First-principles data

OZn, +1.6% biaxial strain in the (0001) plane, other dimensions held by GLLB-SC → electron effective mass 0.23 mₑ; vs lab value: unstrained OZn (P63mc): electron mass = 0.3 m_e
BN (No. 216), -0.5% biaxial strain in the (111) plane by WC → electron effective mass 0.38 mₑ
zinc blende BeS (No. 216) by GGA-PBEsol → electron effective mass 0.36 mₑ
layered LiCoO2 (R-3m) by r²SCAN → electron effective mass 1.69 mₑ
YScN2 (P3m1) by LDA → electron effective mass 0.68 mₑ
ClCsO$_{3}$ (No. 160), on the lattice of RbO3Cl by WC → electron effective mass 1.23 mₑ
wurtzite BP by revPBE+D3(BJ) → electron effective mass 0.34 mₑ; vs lab value: BP (zincblende, F-43m): electron mass = 0.67 m_e (300 K)
AlIn$_{2}$N$_{4}$Sc (No. 119) by r²SCAN → electron effective mass 0.18 mₑ
c-AsB, -2.4% biaxial strain in the (111) plane by WC → electron effective mass 0.31 mₑ
CaF2 (Fm-3m), -1% biaxial strain in the (111) plane by PBE+D3 → electron effective mass 0.55 mₑ
rutile O$_{2}$Sn (No. 136), +1.5% biaxial strain in the (001) plane by mBJ → electron effective mass 0.29 mₑ; vs lab value: unstrained O2Sn (P42/mnm): electron mass = 0.3 m_e (density-of-states)
MgSSe$_{2}$Zn$_{2}$ (No. 119) by PBE+D4 → electron effective mass 0.14 mₑ
3C-CSi (No. 216), +1% biaxial strain in the (001) plane by r²SCAN (remark: doubtful: the result may have an error that comes from the set-up or the analysis) → electron effective mass 0.30 mₑ; vs lab value: unstrained CSi (zincblende, F-43m): electron mass = 0.31 m_e
KLiTe (No. 129) by LDA → electron effective mass 0.23 mₑ
2H-S$_{2}$Sn (No. 164), -1% biaxial strain in the (0001) plane by PBE+D3 → electron effective mass 0.39 mₑ
Sc2InYN4 (Cmmm) by r²SCAN → electron effective mass 0.34 mₑ